Calculated properties

| formula | space group | case | functional | remark | result | observed |
|---|---|---|---|---|---|---|
| CuPS | Pnma, No. 62 | - | PET-MAD-S 1.6 (machine-learned potential) | - | mean lattice thermal conductivity at 300 K 9.098 W/(m K); mean lattice thermal conductivity at 300 K with a single isotope of each element 9.164 W/(m K) | - |
| 3C-AlN | - | - | r2SCAN | - | mean lattice thermal conductivity at 300 K 309.0 W/(m K); mean lattice thermal conductivity at 300 K with a single isotope of each element 309.6 W/(m K) | AlN (P63mc): thermal conductivity = 285 W/(m K) (300 K) |
| rock-salt BaTe | Fm-3m | - | PBEsol | - | mean lattice thermal conductivity at 300 K 7.969 W/(m K); mean lattice thermal conductivity at 300 K with a single isotope of each element 8.187 W/(m K) | - |
| GeSi₃ | P4̄m2, No. 115 | - | PET-OMAD-S (machine-learned potential) | - | mean lattice thermal conductivity at 300 K 65.34 W/(m K); lattice thermal conductivity across the c axis at 300 K 68.42 W/(m K); lattice thermal conductivity along the c axis at 300 K 59.20 W/(m K); mean lattice thermal conductivity at 300 K with a single isotope of each element 71.98 W/(m K) | Si0.75Ge0.25 (alloy, amorphous): thermal conductivity = 0.76 W/(m K) (298 K, cross-plane, sputtered film), thermal conductivity = 0.76 W/(m K) (298 K, sputtered film, out-of-plane), thermal conductivity = 0.76 W/(m K) (film, differential 3-omega) |
| In₂SbBi | I4̄2d, No. 122 | - | r2SCAN | doubtful | mean lattice thermal conductivity at 300 K 5.345 W/(m K); lattice thermal conductivity across the c axis at 300 K 5.389 W/(m K); lattice thermal conductivity along the c axis at 300 K 5.258 W/(m K); mean lattice thermal conductivity at 300 K with a single isotope of each element 5.350 W/(m K) | - |
| NaHf₂N₃ | P3̄m1, No. 164 | - | r2SCAN | - | mean lattice thermal conductivity at 300 K 17.57 W/(m K); lattice thermal conductivity across the c axis at 300 K 23.82 W/(m K); lattice thermal conductivity along the c axis at 300 K 5.092 W/(m K); mean lattice thermal conductivity at 300 K with a single isotope of each element 17.76 W/(m K) | - |
| AlBN2 | P-4m2 | - | PET-OMat-S (machine-learned potential) | - | mean lattice thermal conductivity at 300 K 112.6 W/(m K); lattice thermal conductivity across the c axis at 300 K 128.5 W/(m K); lattice thermal conductivity along the c axis at 300 K 80.69 W/(m K); mean lattice thermal conductivity at 300 K with a single isotope of each element 115.7 W/(m K) | - |
| KTaO₃ | Pm3̄m, No. 221 | +0.5% [110] uniaxial strain | PET-OMat-S (machine-learned potential) | - | mean lattice thermal conductivity at 300 K 9.198 W/(m K); mean lattice thermal conductivity at 300 K with a single isotope of each element 9.243 W/(m K) | unstrained KTaO3 (Pm-3m): thermal conductivity = 13.1 W/(m K) (300 K) |
| CdSiP2 | I-42d | - | PET-OMat-S (machine-learned potential) | - | mean lattice thermal conductivity at 300 K 11.89 W/(m K); lattice thermal conductivity across the c axis at 300 K 12.16 W/(m K); lattice thermal conductivity along the c axis at 300 K 11.37 W/(m K); mean lattice thermal conductivity at 300 K with a single isotope of each element 12.24 W/(m K) | thermal conductivity = 13.6 W/(m K) (295 K), thermal conductivity = 13.6 W/(m K) (chalcopyrite, single crystal) |
| 3C-GaP | - | - | PBEsol | - | mean lattice thermal conductivity at 300 K 103.2 W/(m K); mean lattice thermal conductivity at 300 K with a single isotope of each element 115.5 W/(m K) | thermal conductivity = 100 W/(m K) (300 K) |
| BeZnSeTe | Pmm2, No. 25 | +3.6% [001] uniaxial strain | PET-MAD-S 1.6 (machine-learned potential) | - | mean lattice thermal conductivity at 300 K 17.77 W/(m K); mean lattice thermal conductivity at 300 K with a single isotope of each element 19.23 W/(m K) | - |
| Cd₃HgS₄ | P4̄3m, No. 215 | - | r2SCAN | - | mean lattice thermal conductivity at 300 K 3.013 W/(m K); mean lattice thermal conductivity at 300 K with a single isotope of each element 3.073 W/(m K) | - |